DFT results

[r²SCAN] LaPtZn2 (#63), ISPIN = 1: E_form = -0.77 eV per atom
[r²SCAN] Pb2CdTeO6 (#14): mass density = 8.86 g/cc, energy relative to the most stable decomposition products = 16 meV/atom, cohesive energy = 3.87 eV per atom; vs measured: Pb2CdTeO6 (monoclinic): density 8.932 g/cm³ (calculated from X-ray cell)
[r²SCAN] TiPt4InSi (#123): bulk modulus = 201 GPa
[HSE06] Cs2SiSb2 (#72): theoretical minimum direct band gap = 1.60 eV
[PBE+D3] (C3N3Cl3)(Cl2)2 (#8): mass density = 1.99 g/cc
[r²SCAN] Mn5C2 (#15): E_form = 0.00 eV per atom
[r2SCAN+rVV10] Tl2CN2 (thallium cyanamide) (#12): theoretical band gap = 1.69 eV
[r²SCAN] CsCu3O2 (#15): total magnetic moment per atom = 0.00 μB per atom
[r2SCAN+U] La2Mn2O5 (Cmcm): total magnetic moment per atom = 0.00 μB per atom
[r2SCAN+rVV10] BaCu2ThSe4 (Cm): mass density = 6.30 g/cc, energy relative to the most stable decomposition products = 45 meV/atom, cohesive energy = 4.88 eV per atom
[r²SCAN] Li2AlRhS4 (#164): average volume per atom = 15.9 Å^3/atom
[r2SCAN+rVV10] BaCu2SnSe4 (BCTSe) (#40): average volume per atom = 26.1 Å^3/atom; vs measured: volume 26.37 Å³/atom (298 K, diffraction)
[r²SCAN] Ba(NH2)2 (barium diamide) (#107): E_form = -0.52 eV per atom; vs measured: Ba(NH2)2 (Cc): formation enthalpy -78.5 kcal/mol (298 K)
[r2SCAN+U] Na7Fe2O2Cl9 (#12): largest local moment = 3.78 μB, saturation magnetisation μ_0M_s = 0.00 T, FM stabilisation energy against the most favourable competing order = -109 meV per magnetic atom
[HSE06] MgIn2S4 (R-3m): total magnetic moment per atom = 0.00 μB per atom
[r²SCAN] ZrMoSb4 (#8): mass density = 7.97 g/cc, energy relative to the most stable decomposition products = 18 meV/atom, cohesive energy = 3.88 eV per atom, D(E_F) = 0.07 per eV per atom
[PBE] zinc-blende magnesium telluride: average volume per atom = 34.5 Å^3/atom; vs measured: MgTe (P63mc): volume 32.42 Å³/atom (diffraction)
[r²SCAN] AgCu3V4O12 (#204): total magnetic moment per atom = 0.00 μB per atom
[PBE] Sc4Ir7Ge6 (#229): total magnetic moment per atom = 0.00 μB per atom
[PBE] NbFeAs (#189): bulk modulus = 184 GPa
[r2SCAN+rVV10] SrBiO2I (#107): mass density = 6.72 g/cc, cohesive energy = 4.31 eV per atom
[r2SCAN+rVV10] TlV3O6(SeO3)2 (#173): rigidity modulus = 26 GPa, Young's modulus of elasticity = 66 GPa
[r2SCAN+rVV10] RbSnBr3 (Cmcm) (remark: the crystal is unstable): energy required to release solid Br = 1.28 eV per atom
[r²SCAN] ScNi2CuAu2 (#8): average volume per atom = 14.5 Å^3/atom